Calculated properties

Task: estimate the r2SCAN result for Ba2YMn3O7 [Pmmm].
Answer: modulus of rigidity (G) 73 GPa and Young's modulus 184 GPa

Q: What does r2SCAN give for Sc2OsIr [Fm-3m]?
A: The calculated density is 11.92 g cm⁻³, the energy above the lowest-energy combination of other phases is 15 meV per atom, the cohesive energy of the solid is 6.60 eV/atom and the density of states at the Fermi level is 0.47 per eV per atom.

Task: estimate the Boltzmann equation in the hybrid HSE06 result for NiAsO4 [I41md].
Answer: ratio of coherences' conductivity κC to total lattice thermal conductivity at room temperature (Boltzmann equation, HSE06) 5.51 % and average fractional linewidth Γ/ω at room temperature from the HSE06 phonon BTE 2.96 %

Task: estimate the r2SCAN result for AgIn3Sb2Te2 [P-4m2].
Answer: computed Kane parameter Ep for the transition across the lowest direct bandgap 5.84 eV

Q: What does r2SCAN give for HfTaAlC [P-6m2]?
A: The calculated density is 10.85 g cm⁻³, the energy above the lowest-energy combination of other phases is 33 meV per atom, the cohesive energy of the solid is 7.07 eV/atom and the density of states at the Fermi level is 0.33 per eV per atom.

Task: estimate the r2SCAN result for Tb6ErTe8 [Fm-3m].
Answer: modulus of rigidity (G) 32 GPa and Young's modulus 82 GPa

Task: estimate the r2SCAN result for Ti3Sn7O20 [Cmmm].
Answer: calculated density 6.18 g cm⁻³, energy above the lowest-energy combination of other phases 30 meV per atom and cohesive energy of the solid 5.40 eV/atom

Q: What does HSE06 give for WSeCl3 [C2/m]?
A: The computed minimum direct band gap is 2.46 eV, the calculated density is 4.13 g cm⁻³ and the energy above the lowest-energy combination of other phases is -5 meV per atom.

Task: estimate the r2SCAN result for rhombohedral BaTiO3 [R3m].
Answer: r2SCAN-BTE κl ∥ a at room temperature 7.53 W/mK, lattice contribution to the thermal conductivity along b at room temperature (Boltzmann transport, r2SCAN meta-GGA) 7.53 W/mK, κL along c at room temperature (r2SCAN-BTE) 6.95 W/mK, cutoff MFP giving half of the total lattice thermal conductivity at room temperature by the BTE with the r2SCAN meta-GGA 30.6 nm, κL (avg., isotopically pure, 300 K, r2SCAN-BTE) 7.37 W/mK and Γ_4ph/Γ_total of heat-carrying phonons at room temperature (r2SCAN, BTE) 6.2 %
As measured, BaTiO3 (P4mm) has a thermal conductivity of 4.2 W/(m K) (single crystal, in the basal plane, 295 K, scanning thermal microscopy) and a thermal conductivity of 2.6 W/(m K) (single crystal, along c, 295 K, frequency-domain thermoreflectance).

Task: estimate the r2SCAN result for SrPd4P2 [P42/mnm].
Answer: E_form -0.76 eV/atom

Q: What does HSE06 give for Ba4Nb2O9 [P63/m]?
A: The mean atomic volume is 17.6 A^3/atom.

Q: What does r2SCAN give for a Th3In2C(1 1 0) slab [P4132]?
A: The vacuum work function is 3.42 eV.

Q: What does r²SCAN+rVV10 give for chalcopyrite CdSnSb2?
A: The modulus of rigidity (G) is 20 GPa and the Young's modulus is 52 GPa.

Task: estimate the r2SCAN result for a BaNbS3(30-31) slab [P63/mmc].
Answer: surface energy per unit area 0.41 J/m²

Q: What does r2SCAN give for Mg2Sn3O8 [P4332]?
A: The E_form is -2.16 eV/atom.

Task: estimate the AMSET (on HSE06's bands) result for CsBi5S8 [C2/m].
Answer: electron mobility in the photodiode 35.8 cm2/V·s and hole mobility in the photodiode 8.3 cm2/V·s

Task: estimate the isotropic Eliashberg theory in r²SCAN result for Ti2Tc3 [I4/mmm].
Answer: superconducting critical temperature Tc from the isotropic Eliashberg equations 0.0 K

Task: estimate the r²SCAN+rVV10 result for KBaAg2Te4 [I4mm].
Answer: E_form -0.87 eV/atom

Q: What does strained cells' levels (r²SCAN, without spin-orbit coupling) give for ordered MgSn0.5Ge0.5P2 [I-4]?
A: The deformation potential constant E1 for electrons is 1.4 eV.

Q: What does r2SCAN give for Pd3Se8 [R-3]?
A: The intermediate-to-maximum principal plasma frequency ratio is 1, the solar absorptance αs (flat surface) is 51 %, the daylight transmittance at a film thickness of 10 nm is 37 %, the negative of the ratio of the real to the imaginary part of the permittivity at 633 nm is 0.00, the 633 nm reflectivity is 43 % and the absolute reflectance anisotropy between polarizations at 633 nm is 17 points.

Task: estimate the r2SCAN result for ScC [Pnma].
Answer: bulk modulus B0 162 GPa

Task: estimate the G0W0 from r²SCAN result for Sc3HfN4 [Cmmm] (remark: a lower bound).
Answer: τh at 2 eV (G₀W₀) 32.9 fs and G0W0 hole inelastic mean free path at 2 eV 14.7 nm

Q: What does HSE06 give for Zn2GeO4 [Pnma]?
A: The κph(300 K) along a from HSE06 Boltzmann transport calculations is 10.19 W/mK, the κph,b (300 K, HSE06 BTE) is 13.36 W/mK, the lattice thermal conductivity along the c axis at room temperature (BTE, HSE06) is 14.59 W/mK, the phonon MFP at 50% of cumulative κL at room temperature from the HSE06 Boltzmann transport equation is 108.3 nm, the orientation-averaged phonon thermal conductivity at room temperature excluding phonon-isotope scattering (BTE with the HSE06 hybrid functional) is 13.08 W/mK and the relative weight of the four-phonon channel in the scattering of phonons that carry heat, from HSE06-based Boltzmann transport at room temperature is 8.7 %.

Task: estimate the r2SCAN result for Ho2MgTiO6 [P21/c].
Answer: κL along the highest-κ direction at room temperature (r2SCAN, BTE) 5.24 W/mK